| Compound | Symmetry | System | Functional | Remark | Result | experiment |
|---|---|---|---|---|---|---|
| VW4 | Fmmm, orthorhombic | - | PBE | - | density 16.69 g/cm³; mean distance to the nearest neighbour 2.690 Å; lattice constant a 3.152 Å; lattice constant b 4.497 Å; lattice constant c 22.07 Å; mean distance from the W site to its first shell of neighbours 2.848 Å | - |
| rock-salt caesium iodide | - | (001) in-plane biaxial strain of -1.5% | PBE | - | volume 59.1 Å³ per atom | unstrained CsI (Pm-3m): volume 47.62 Å³/atom (diffraction) |
| AuCuSnBi | P3m1 | - | r²SCAN | doubtful | mean Fermi velocity 8.251 10⁵ m/s | - |
| NbMoN2 | P-6m2, hexagonal | - | MACE-MPA-0 (machine-learned potential) | - | bulk modulus 339 GPa | - |
| NaIn3 | Pm-3m, cubic | - | AM05 | - | bulk modulus 31 GPa | - |
| B1 lead monoselenide | - | - | LDA | - | shear modulus (Hill average) 31.61 GPa; Young's modulus (Hill average) 80.17 GPa; elastic constant C11 152.8 GPa; elastic constant C12 10.05 GPa; elastic constant C44 17.02 GPa; Poisson's ratio (Hill average) 0.268 | shear modulus 25.4 GPa, Young's modulus 65.2 GPa (rock salt, ultrasonic sound velocity), C11 124 GPa (cubic), C12 19.8 GPa (rock salt, 195.8 K), C44 15.53 GPa (cubic, single crystal, 298 K), Poisson's ratio 0.29 (300 K, from measured sound speeds, ultrasonic pulse-echo) |
| Bi5SbSeTe8 | - | freestanding sheet | MS2 | - | electron effective mass 0.10 electron masses | - |
| Ta4C | Pm-3m, cubic | - | PBE | - | density 15.06 g/cm³; mean distance to the nearest neighbour 2.344 Å; lattice constant a 4.329 Å; mean distance from the Ta site to its first shell of neighbours 2.762 Å | - |
| W2MoS5Se | - | freestanding sheet | PBEsol | doubtful | ionization energy 5.55 eV | - |
| InAlS3 | P63/mmc, hexagonal | - | PBEsol | - | hole mass (harmonic mean over directions) 0.822 m_e; shear modulus (Hill average) 32.44 GPa; Young's modulus (Hill average) 86.20 GPa; elastic constant C11 119.1 GPa; elastic constant C12 82.64 GPa | - |
| TiSiC2 | P3m1, trigonal | - | HSE06 | - | computed smallest direct gap 2.240 eV | - |
| In2AlAs3 | I-4m2 | -2% uniaxial strain along [110] | PBEsol | - | energy relative to the unstrained cell 1.775 meV/atom; uniaxial stress, positive in tension -1.046 GPa | - |
| sodium bismuth disulfide | C2/m, monoclinic | - | PBEsol | - | energy relative to the I41/amd order -21.45 meV/atom | - |
| SnCdTe2 | R-3m | - | PBEsol | - | volume 28.9 Å³ per atom | - |
| Tl3BiSe3 | R3m, rhombohedral | - | SevenNet-l3i5 (machine-learned potential) | - | volume 32.9 Å³ per atom | - |
| TiTaAl4 | Imma, orthorhombic | (100) in-plane biaxial strain of +1.6% | PBEsol | - | longest distance from Ta to its first shell of neighbours 3.102 Å; strain normal to the (100) plane -1.208 % | - |